First-principles data

compound & space group & functional & remark & formation energy per atom [eV/atom] & experimental value \\
\hline
SnSiO4 & C2221 & GGA-PBEsol & - & -2.1 & - \\
B1 ScP & - & PET-MAD-S 1.6 (machine-learned potential) & - & -1.7 & formation enthalpy -343 kJ/mol (298 K, Knudsen effusion at 1767-2209 K) \\
AlAsN2O & Cc & GGA-PBEsol & - & -0.9 & - \\
NbZr$_{2}$Sr$_{3}$O$_{9}$ & P-3m1 & SevenNet-l3i5 (machine-learned potential) & - & -3.0 & - \\
HgCu$_{2}$I$_{4}$ & P-42m & PBE+D3(BJ) & - & -0.4 & - \\
M-YTaO4 & C2/c & r²SCAN & - & -3.6 & formation enthalpy -2067 kJ/mol (powder, 298 K, oxide melt solution calorimetry) \\
Al$_{2}$Cl$_{3}$F$_{3}$ & Fmmm & vdW-DF-cx & doubtful: it includes the strain energy of another functional's geometry & -2.4 & - \\
InAgKCsCl$_{6}$ & F-43m & LDA & - & -1.6 & - \\
IrPtGe2 & Pmn21 & GGA-PBE & doubtful: it includes the strain energy of another functional's geometry & -0.3 & - \\
Hf$_{5}$CN$_{4}$ & I4/m & GGA-PBE & - & -1.6 & - \\
CdTeMoO6 & P-421m & PBE+D3(BJ) & - & -1.6 & - \\
InAl$_{7}$P$_{6}$As$_{2}$ & C2 & GGA-PBE & - & -0.5 & - \\
La$_{2}$B$_{4}$O$_{8}$BrCl & P1 & GGA-PBEsol & - & -2.8 & - \\
γ-P$_{3}$N$_{5}$ & - & AM05 & doubtful: it includes the strain energy of another functional's geometry & -0.3 & P3N5 (phase not stated): formation enthalpy -71.4 kcal/mol (relative to white phosphorus) \\
Hf$_{3}$CN$_{2}$ & Immm & GGA-PBEsol & - & -1.6 & - \\
scheelite-type WPbO$_{4}$ & I4$_{1}$/a & LDA & doubtful: it includes the strain energy of another functional's geometry & -2.2 & formation enthalpy -1121.3 kJ/mol, or -1.9369 eV/atom (tetragonal, 298 K) \\